Calculated properties

With PBEsol, we obtain for NbMo2Rh (space group No. 40) an elastic Debye temperature of 416.7 K.
Calculations on BeZn3SeTe3 (space group No. 25) with PET-OMat-S (machine-learned potential) yield a shear modulus (Hill average) of 25.92 GPa, a Young's modulus (Hill average) of 65.87 GPa, a Poisson's ratio (Hill average) of 0.271, a longitudinal speed of sound in a polycrystal of 3.948 km/s, a transverse speed of sound in a polycrystal of 2.214 km/s and an elastic Debye temperature of 247.1 K.
Calculations on CaZnSn (space group No. 129) with PBEsol yield a density of states within about 0.2 eV of the Fermi level of 0.217 states/eV per atom, a shear modulus (Hill average) of 26.30 GPa, a Young's modulus (Hill average) of 66.87 GPa, an elastic constant C11 of 88.06 GPa, an elastic constant C12 of 22.90 GPa and an elastic constant C13 of 33.80 GPa.
Calculations on IrB4 (space group No. 166) with PBEsol yield a bulk modulus of 272 GPa.
Calculations on MgLa2FeS6 (space group No. 148) with PBEsol (remark: without LO-TO splitting) yield a highest zone-center phonon frequency of 365 cm-1.
With PET-MAD-S 1.6 (machine-learned potential), we obtain for Nb3Mo3SnGe (space group No. 146) a formation energy of -0.2 eV/atom.
With vdW-DF-cx, we obtain for WOBr3 (space group No. 12) (uniaxial strain ε = +1% along [100]) a volume of 25 Å³/atom.
With HSE06, we obtain for GaAlN2 (space group No. 129) (under +4.5% shear between [110] and [001]) a calculated band gap of 3.1 eV.
Calculations on Zn2CdAl2 (space group No. 139) with LDA yield a volume of 17 Å³/atom.
Calculations on Ag2HgGeTe4 (space group No. 82) (under biaxial strain of -1.5% in the (001) plane) with PBEsol yield a lowest optical phonon at the zone centre (negative if imaginary) of 23.38 cm⁻¹.
With r²SCAN+D3(BJ), we obtain for NbTaS3Te (space group No. 156) a lowest optical phonon at the zone centre (negative if imaginary) of 22.06 cm⁻¹.
Calculations on NbMo (space group No. 12) with MACE-MPA-0 (machine-learned potential) yield a lowest optical phonon at the zone centre (negative if imaginary) of 172.2 cm⁻¹.
With SevenNet-l3i5 (machine-learned potential), we obtain for MgNb2O5 (space group Cmcm) (remark: without LO-TO splitting) a highest zone-center phonon frequency of 747 cm-1.
With PBEsol, we obtain for InGa6P7 (space group I-4m2) an elastic constant C13 of 59.20 GPa, an elastic constant C33 of 128.3 GPa, an elastic constant C44 of 61.59 GPa, a Poisson's ratio (Hill average) of 0.251, a Vickers hardness (empirical estimate) of 7.373 GPa and a longitudinal speed of sound in a polycrystal of 5.864 km/s.
With r²SCAN, we obtain for In4Ga2N5As (space group P3m1) a volume of 16 Å³/atom.
Calculations on Ni5GaAs (space group P4/mmm) with BEEF-vdW yield a formation energy of -0.3 eV/atom.
Calculations on AuS2Br (space group No. 20) with HSE06+D3 yield a calculated smallest direct gap of 1.677 eV.
With HSE06, we obtain for MgCdSnS3 (space group No. 156) a lattice constant a of 3.881 Å, a lattice constant c of 9.604 Å, a density of 4.661 g/cm³, a mean distance to the nearest neighbour of 2.714 Å, a shortest distance from Mg to its first shell of neighbours of 2.647 Å and a longest distance from Mg to its first shell of neighbours of 2.667 Å.
Calculations on SnSi2 (space group No. 119) (pressurized to 4 GPa) with r²SCAN yield a calculated smallest direct gap of 0.395 eV.
Experimentally, Ti3Hg (Pm-3n) has a volume of 17.44 Å³/atom (diffraction). Calculations on A15 Ti3Hg with r²SCAN yield a volume of 17 Å³/atom.
Calculations on CdMg4SSe4 (space group No. 119) with LDA yield a formation energy of -1.1 eV/atom.
Calculations on Hf4Au4InGa3 (space group P-43m) (at 2 GPa) with r²SCAN yield a volume of 20 Å³/atom.
Experimentally, unstrained MgTe (P63mc) has a volume of 32.42 Å³/atom (diffraction). Calculations on wurtzite MgTe (under biaxial strain of -1.5% in the (0001) plane) with r²SCAN yield a volume of 33 Å³/atom.
With HSE12s, we obtain for Mg2HgSeTe2 (space group No. 8) a calculated smallest direct gap of 1.943 eV.